[r²SCAN+U+rVV10] Cu2OF2 (Fddd): bulk modulus B0 = 45 GPa
[r²SCAN+U] SrYCuFeO5 (P4mm, #99): bulk modulus B0 = 130 GPa
[DFT-r2SCAN] Mn2AlSn3Si3 (I4mm, #107): bulk modulus B0 = 85 GPa
[DFT-r2SCAN] Ba2MgIrO6 (Fm-3m, #225): bulk modulus B0 = 134 GPa
[r²SCAN+U] CoAlO3 (R3c, #161): bulk modulus B0 = 263 GPa
[DFT-PBEsol] ZrTaCo2 (P21/m): bulk modulus B0 = 191 GPa
[r²SCAN+rVV10] YZr4O3N3I4 (Pmm2, #25): bulk modulus B0 = 48 GPa
[DFT-r2SCAN] famatinite Cu3SbS4: bulk modulus B0 = 77 GPa
[DFT-r2SCAN] InAlB2O6 (C2/c, #15): bulk modulus B0 = 229 GPa
[r²SCAN+rVV10] CsRb3CaCr3Br6Cl6 (R-3, #148): bulk modulus B0 = 33 GPa
[r²SCAN+rVV10] bismuth disulfide (C2/m, #12): bulk modulus B0 = 38 GPa; vs experiment: bulk modulus 35.5 GPa (monoclinic high-pressure phase, powder XRD in diamond anvil cell)
[r²SCAN+U] Li8Mn3Si4O15 (C2, #5): bulk modulus B0 = 94 GPa